Simulation summary

naquite (iron monosilicide); DFT (PBE); lattice constant a 4.464 Å; density 6.267 g/cm³; mean distance to the nearest neighbour 2.286 Å; shortest distance from Fe to another atom 2.286 Å [experimental value: a = 4.486 Å (B20 cubic chiral, single crystal, 300 K, single-crystal X-ray diffraction), density = 6.1 g/cm³]